We ran LAK on C14 TiCr2 (space group P63/mmc) and found that its volume is 16 Å³ per atom. As measured, TiCr2 (P63/mmc) has a volume of 14.05 Å³/atom (diffraction).
We ran revPBE+D3 on Nb2CAs MAX phase (space group P63/mmc, hexagonal) and found that its isotropic shear modulus is 135 GPa, its isotropic Young's modulus is 339 GPa, its isotropic Poisson's ratio is 0.254, its elastic constant C11 is 362 GPa, its elastic constant C12 is 116 GPa and its elastic constant C13 is 189 GPa.
When B2 TlCl is calculated with r2SCAN0, the lattice constant a is 3.841 Å. In experiments on TlCl (Pm-3m), a = 3.84 Å.
We ran G₀W₀@HSE06 on defect chalcopyrite HgGa2S4 (space group I-4, tetragonal) (on the r2SCAN structure) and found that its calculated least direct gap is 3.21 eV. When it is measured, the smallest direct gap is 2.84 eV.
When Ti2SnC MAX phase is calculated with revPBE, the volume is 15 Å³ per atom.
We ran r2SCAN0 on o-TbMnO3 (remark: 4f levels left out) and found that its calculated band gap is 4.0 eV. Experiment gives TbMnO3 (Pnma) a smallest direct gap of 1.7 eV (single crystal, 295 K, ellipsometry).
We ran BLYP on Lu5Si3 (space group P63/mcm, hexagonal) and found that its lattice constant a is 8.288 Å and its lattice constant c is 6.278 Å. Experimentally, it has a = 8.21, c = 6.14 Å (Mn5Si3 type).
We ran revPBE+D3 on half-Heusler ZrCoSb (space group F-43m) and found that its lattice constant a is 5.999 Å. In experiments on it, a = 6.068 Å (half-Heusler).
When spinel Ni3S4 is calculated with vdW-DF-cx, the volume is 15 Å³ per atom. In the lab, Ni3S4 (Fd-3m) shows a volume of 16.05 Å³/atom (diffraction).
When BaLa2In2Se7 (space group Pbam, orthorhombic) (on the r2SCAN+rVV10 structure) is calculated with HSE, the calculated least direct gap is 1.54 eV.
When Tb3Fe5O12 (space group Ia-3d) is calculated with PBE+D3, the elastic constant C33 is 246 GPa, the elastic constant C44 is 67.3 GPa and the elastic constant C66 is 67.3 GPa.
We ran r2SCAN with its own U and V on blue vitriol (CuSO4·5H2O) (on the r2SCAN+rVV10 structure) and found that its calculated band gap is 4.6 eV.
When filled skutterudite CeFe4P12 is calculated with B3LYP, the elastic constant C33 is 317 GPa, the elastic constant C44 is 125 GPa and the elastic constant C66 is 125 GPa.
When ε-FeSi is calculated with PBE0, the calculated least direct gap is 1.02 eV. Measurements on it find a smallest direct gap of 0.07 eV (cubic FeSi (B20), single crystal, 7 K, spectroscopic ellipsometry).
We ran AM05 on LuCoC2 (space group Amm2, orthorhombic) and found that its lattice constant a is 3.400 Å, its lattice constant b is 4.443 Å and its lattice constant c is 5.856 Å. When LuCoC2 (Amm2) is measured, a = 3.423, b = 4.489, c = 5.992 Å (orthorhombic CeNiC2-type, 298 K, Amm2 setting, single crystal XRD, on the paper's own axes).
We ran vdW-DF-cx on chalcopyrite CuGaS2 (remark: without LO-TO splitting) and found that its top optical phonon is 354 cm⁻¹. In the lab, it shows a highest zone-centre phonon of 372 cm⁻¹ (chalcopyrite, Raman spectroscopy).